Calculated properties

Q: What does GGA-PBEsol give for IrCuGa$_{6}$ (P$\bar{6}$m2) (at 4 gigapascals)?
A: The volume is 15.4 Å³ per atom.

Measurements on unstrained NiMn (Pm-3m) find a volume of 13.23 Å³/atom (diffraction).
Task: estimate the revPBE result for B2 NiMn (Pm$\bar{3}$m) (-3% strain applied along the [111] axis).
Answer: volume 12.6 Å³ per atom

In the lab, CdSe (P63mc) shows a volume of 28.05 Å³/atom (diffraction).
Q: What does r²SCAN+D3(BJ) give for NaCl-type CdSe (geometry optimized from Pmmn)?
A: The volume is 22.5 Å³ per atom.

Experimentally, BaTiO3 (P4mm) has a volume of 12.81 Å³/atom (298 K, diffraction).
Q: What does GGA-PBE give for tetragonal BaTiO3 (P4mm)?
A: The volume is 13.4 Å³ per atom.

Q: What does GGA-PBE give for B2 RhAl (at 2.5 gigapascals)?
A: The volume is 13.4 Å³ per atom.

In experiments on LiBr (Fm-3m), the volume is 20.81 Å³/atom (diffraction).
Q: What does SevenNet-0+D3(BJ) (machine-learned potential) give for wurtzite LiBr?
A: The volume is 24.4 Å³ per atom.

Task: estimate the PET-OMat-S+D3(BJ) (machine-learned potential) result for Mg2Hg3Te5 (Imm2).
Answer: volume 34.2 Å³ per atom

Task: estimate the DFT-LDA result for infinite-layer SrCuO2 (P4/mmm).
Answer: volume 12.5 Å³ per atom

Q: What does PET-MAD-S 1.6 (machine-learned potential) give for ordered Cd$_{0.25}$Zn$_{0.75}$O (Pm) ((001) plane strained biaxially by -1.5%)?
A: The volume is 12.6 Å³ per atom.

In the lab, unstrained SiC (R3m) shows a volume of 10.33 Å³/atom (diffraction).
Task: estimate the GFN1-xTB (tight binding) result for SiC (R$\bar{3}$m) (-1.6% strain applied along the [11$\bar{2}$0] axis).
Answer: volume 11.5 Å³ per atom

Task: estimate the GGA-PBEsol result for BaPbZr2O6 (Fm-3m).
Answer: volume 14.4 Å³ per atom

Q: What does GGA-PBE give for Ni3AgCu2Sn2 (Pmm2)?
A: The volume is 14.5 Å³ per atom.

As measured, LiFe6Ge4 (R-3m) has a volume of 13.13 Å³/atom (diffraction).
Task: estimate the PET-OMat-S (machine-learned potential) result for LiFe$_{6}$Ge$_{4}$ (R$\bar{3}$m).
Answer: volume 12.9 Å³ per atom

Task: estimate the PBEsol+U result for ordered ZnS$_{0.5}$Se$_{0.5}$ (P$\bar{4}$m2) (+2.4% strain applied along the [001] axis).
Answer: volume 20.9 Å³ per atom

Task: estimate the BLYP+D3 result for Al2InGaO6 (R3) (at 6 GPa).
Answer: volume 10.0 Å³ per atom

Q: What does MACE-MPA-0 (machine-learned potential) give for TaNbMn2Ru4 (R-3m) (-3% biaxial strain in the (0001) plane)?
A: The volume is 14.5 Å³ per atom.